Compound, Space group, experimental value, Theory, Formation energy [eV/atom]
matlockite-type calcium hydride bromide, -, -, HSE06+D3, -1.54
Ti3Sn2B4, P-6m2, -, PBE, -0.74
Cs2NaMoF6, Fm-3m, -, PBEsol, -2.63
NaLa4NiO8, C2/m, -, r2SCAN+U, -3.06
Ba2Mn2CuP3, P63/mmc, -, r²SCAN, -0.92
LaCuAsH, P3m1, -, PBE, -0.87
Cu3Mn4IrO12, P1, -, r²SCAN, -1.45
FeHfN2, R-3m, -, r²SCAN, -1.05
KNiS2, I-42d, -, r²SCAN, -0.73
LuInO3, R3c, -, r²SCAN, -2.81
Y2SnC6, P-3m1, -, r2SCAN+rVV10, -0.27
Ti2Mn2AuAl, C2/m, -, r²SCAN, -0.33
Ni2MnIn, I4/mmm, "Ni2MnIn (Fm-3m): formation enthalpy = -0.2539 eV/atom (298 K, direct reaction calorimetry)", r²SCAN, -0.21
hexagonal perovskite Ba5Nb4O15, -, -, r²SCAN, -3.21
Na2RaAs2, I4/mmm, -, HSE06, -0.70
K2YScSe4, R-3m, -, r2SCAN+rVV10, -1.97